{"compound": "CrS2", "space_group": "Fd-3m, #227", "method": "HSE", "maximum atom-resolved spin moment [Bohr magnetons]": 2.929}
{"compound": "Mg2Sc2MnS6", "space_group": "C2/m, #12", "method": "GGA-PBEsol", "maximum atom-resolved spin moment [Bohr magnetons]": 4.218}
{"compound": "U3ReO12", "space_group": "Im-3m", "method": "PBEsol+U", "maximum atom-resolved spin moment [Bohr magnetons]": 0.234}
{"compound": "α-MnSO4", "method": "PBEsol+U", "maximum atom-resolved spin moment [Bohr magnetons]": 4.702, "experiment": "ordered moment = 4.8 μB (for Mn, 4.2 K, neutron powder diffraction)"}
{"compound": "MgCr2Cl6", "space_group": "C2/m, #12", "method": "HSE", "maximum atom-resolved spin moment [Bohr magnetons]": 3.600}
{"compound": "β-O", "space_group": "R-3m, #166", "system": "(0001) in-plane biaxial strain of +1%", "method": "rVV10", "maximum atom-resolved spin moment [Bohr magnetons]": 0.646, "energy relative to the unstrained structure [meV/atom]": 0.111, "mean in-plane stress σ∥ (positive = tensile) [GPa]": 0.098}
{"compound": "MoF3", "space_group": "Pm-3m, #221", "method": "HSEsol", "maximum atom-resolved spin moment [Bohr magnetons]": 2.612, "experiment": "MoF3 (distorted ReO3 type, R-3c): ordered moment = 3 μB (for Mo)"}
{"compound": "Cu2FeAlO4", "space_group": "P-3m1", "system": "+3% biaxial strain in the (10-10) plane, other dimensions held", "method": "HSE", "maximum atom-resolved spin moment [Bohr magnetons]": 1.046}